First-principles data

Q: What does DFT (r2SCAN) give for Cu3 La4 O4 S4 (I-42m, #121)?
A: The atomic volume is 18 Å³ per atom.

Q: What does HSE06+D3 give for In2 Si1 Te1 (I-42d, #122)?
A: The atomic volume is 30 Å³ per atom.

Q: What does DFT (r2SCAN) give for MgNiGe (magnesium nickel germanide) (Pnma, #62)?
A: The atomic volume is 15 Å³ per atom.
When it is measured, the volume is 15.25 Å³/atom (293 K, diffraction).

Q: What does DFT (r2SCAN) give for MgAl2O4 (P21/m)?
A: The atomic volume is 9 Å³ per atom.
Experiment gives MgAl2O4 (Fd-3m) a volume of 9.45 Å³/atom (diffraction).

Task: estimate the DFT (r2SCAN) result for HfFeAl5 intermetallic (P4/mmm, #123).
Answer: atomic volume 16 Å³ per atom

Q: What does DFT (r2SCAN) give for Cu1 In3 Sb2 Te2 (P-4m2, #115)?
A: The atomic volume is 33 Å³ per atom.

Task: estimate the DFT (r2SCAN) result for CaNi2Al intermetallic (Pmma, #51).
Answer: atomic volume 17 Å³ per atom

Q: What does r2SCAN+rVV10 give for Gd4Al4O11 (Pm)?
A: The atomic volume is 11 Å³ per atom.

Task: estimate the DFT (r2SCAN) result for Nd2Co2Al (Immm).
Answer: atomic volume 21 Å³ per atom

Task: estimate the DFT (r2SCAN) result for Rb3DyNb2O8 (P-3m1).
Answer: atomic volume 19 Å³ per atom

Task: estimate the DFT (r2SCAN) result for Al4 Ge1 O7 (Pmn2_1, #31).
Answer: atomic volume 13 Å³ per atom

Task: estimate the DFT (PBEsol) result for LaZrIr intermetallic (P4/nmm, #129).
Answer: atomic volume 24 Å³ per atom

Task: estimate the HSE06+D3 result for LiP5 (Pna21).
Answer: atomic volume 18 Å³ per atom
As measured, it has a volume of 18.74 Å³/atom (diffraction).

Q: What does DFT (r2SCAN) give for Ag2 Cd1 Ge1 S4 (Pna2_1, #33)?
A: The atomic volume is 23 Å³ per atom.

Task: estimate the r2SCAN+rVV10 result for inverse perovskite Tm3InN.
Answer: atomic volume 21 Å³ per atom
When it is measured, the volume is 20.87 Å³/atom (diffraction).

Task: estimate the DFT (r2SCAN) result for ScNbGe (scandium niobium germanide) (P4/nmm, #129) (ISPIN = 1).
Answer: atomic volume 19 Å³ per atom

Q: What does DFT (r2SCAN) give for CrFeCo4Al2 intermetallic (R-3m, #166)?
A: The atomic volume is 11 Å³ per atom.

Task: estimate the hybrid DFT (HSE06) result for NiMnIn2O6 (nickel manganese indium oxide) (P2_1/c, #14).
Answer: atomic volume 10 Å³ per atom

Task: estimate the hybrid DFT (HSE06) result for In5 Sb3 Sn1 Te1 (P1, #1).
Answer: atomic volume 36 Å³ per atom

Task: estimate the hybrid DFT (HSE06) result for ZrTiInN (P-3m1).
Answer: atomic volume 16 Å³ per atom

Task: estimate the DFT (r2SCAN) result for BaAuSb (barium gold antimonide) (P6_3/mmc, #194).
Answer: atomic volume 31 Å³ per atom
When it is measured, the volume is 30.23 Å³/atom (diffraction).

Task: estimate the r2SCAN+rVV10 result for ordered BeTe0.75S0.25 (P-4m2, #115).
Answer: atomic volume 20 Å³ per atom

Q: What does DFT (r2SCAN) give for MgIrBr6 (C2)?
A: The atomic volume is 29 Å³ per atom.

Q: What does DFT (r2SCAN) give for Hf8 N2 O1 (C2/m, #12)?
A: The atomic volume is 17 Å³ per atom.